DFT results

formula & symmetry & system & theory & remark & result & experiment \\
\hline
Sr2Cu2HfSe5 & C2/m, no. 12 & - & MACE-MPA-0 (machine-learned potential) & - & atomic volume 23.9 A^3/atom & - \\
Ti3GaC & Cmcm & -1.6% uniaxial strain along [001] & r2SCAN & - & average DOS within approximately ±0.2 eV of the Fermi level 0.616 states/eV per atom; E_strained − E_unstrained 3.487 meV atom⁻¹; stress along the uniaxial loading direction (positive for tension) -5.037 GPa & - \\
Fe2NiPd & Cmmm, no. 65 & - & BLYP & - & magnetic moment per atom 1.63 Bohr magnetons per atom & - \\
BaLu2O4 & Fd-3m, no. 227 & - & HSE06 & - & atomic volume 16.9 A^3/atom & - \\
Na2PbBr4 & Cmmm, no. 65 & - & MACE-MPA-0 (machine-learned potential) & without LO-TO splitting & highest phonon wavenumber at q = 0 (without LO–TO splitting) 168 1/cm & - \\
Ir2NiGa & P4/mmm, no. 123 & - & HSE06 & - & single-crystal elastic constant C13 253.7 GPa; single-crystal elastic constant C33 325.1 GPa; single-crystal elastic constant C44 182.6 GPa; Voigt-Reuss-Hill Poisson ratio ν_VRH 0.337; vL (polycrystal) 5.025 km s⁻¹; polycrystalline shear wave velocity 2.491 km s⁻¹ & - \\
K3RbSr4Bi4 & I4mm, no. 107 & - & r2SCAN & - & formation enthalpy -0.85 eV atom⁻¹ & - \\
Mo3Al2Si4 & C2, no. 5 & - & HSE06 & doubtful: it includes the strain energy of another functional's geometry & formation enthalpy -0.49 eV atom⁻¹ & - \\
Y2ZrP3 & I4/mmm, no. 139 & ε_biax = +1% in the (001) plane, all other strains zero & PBEsol & - & average DOS within approximately ±0.2 eV of the Fermi level 0.264 states/eV per atom; E_strained − E_unstrained 3.588 meV atom⁻¹; mean in-plane stress σ∥ (positive = tensile) 2.775 GPa & - \\
InAl2B2N5 & Imm2, no. 44 & ε = +3% along [001], all other strain components zero & HSE06 & without LO-TO splitting & highest phonon wavenumber at q = 0 (without LO–TO splitting) 940 1/cm & - \\
Ni4Sn5Ge3 & P-43m, no. 215 & +2.4% uniaxial strain parallel to [001] & optB86b-vdW & - & atomic volume 18.9 A^3/atom & - \\
MgIn2SnN4 & I-42m, no. 121 & - & PBEsol & - & electron effective mass m* 0.05 m₀ & - \\
GaAl4P2As3 & I-4m2, no. 119 & - & r2SCAN & - & atomic volume 21.9 A^3/atom & - \\
Sr2CdAsSb & Cmc2_1, no. 36 & - & optB88-vdW & doubtful: it includes the strain energy of another functional's geometry & formation enthalpy -0.97 eV atom⁻¹ & - \\
Hf3TiS8 & R-3m, no. 166 & - & PET-OMAD-S (machine-learned potential) & doubtful: the cell and its end members may not have kept one structure & E_mix (ref. TiS2 and HfS2, both Fd-3m) 10.58 meV atom⁻¹ & - \\
B1 SrO & - & +0.8% (001) biaxial strain & r2SCAN & without LO-TO splitting & highest phonon wavenumber at q = 0 (without LO–TO splitting) 226 1/cm & unstrained SrO (Fm-3m): highest zone-centre phonon = 224.2 cm⁻¹ (TO mode) \\
Mg2Ga2S3Te2 & P-3m1, no. 164 & - & rev-vdW-DF2 & - & atomic volume 24.1 A^3/atom & - \\
Pt3Au2Cu & P-3m1 & -1% uniaxial strain along [1-100] & LDA & - & average DOS within approximately ±0.2 eV of the Fermi level 0.548 states/eV per atom & - \\
Co2NiAl & P4/mmm, no. 123 & -2% uniaxial strain parallel to [110] & r2SCAN & - & mean strain normal to the load axis 0.424 % & - \\
La2Ru2GeSi & P4mm & at 8 GPa & r2SCAN & - & average DOS within approximately ±0.2 eV of the Fermi level 0.726 states/eV per atom & - \\
Rb3O4F & I4/mmm & - & HSE06 & - & atomic volume 20.7 A^3/atom & - \\
SrZn3Al4 & P4/mmm, no. 123 & - & r2SCAN & - & atomic volume 19.2 A^3/atom & - \\
Cs3LaY2S6 & Cm, no. 8 & - & HSE06 & - & calculated minimum vertical band gap 3.610 eV & - \\
SnSi6C & Pm, no. 6 & -2.25% (100) biaxial strain & HISS & - & E_strained − E_unstrained 13.83 meV atom⁻¹; mean in-plane stress σ∥ (positive = tensile) -5.955 GPa & - \\